Pb₂CdS₂Se (#139)
functional: PBEsol
E_form: -0.5 eV/atom

rock-salt strontium selenide (#225)
functional: mBEEF
V/N: 31 Å³/atom
experiment: volume = 30.23 Å³/atom (diffraction)

Zr₂PS₂ (#12)
functional: r2SCAN+D3(BJ)
V/N: 21 Å³/atom

PdNi2Al (P4/mmm)
functional: PET-OMat-S (machine-learned potential)
E_form: -0.5 eV/atom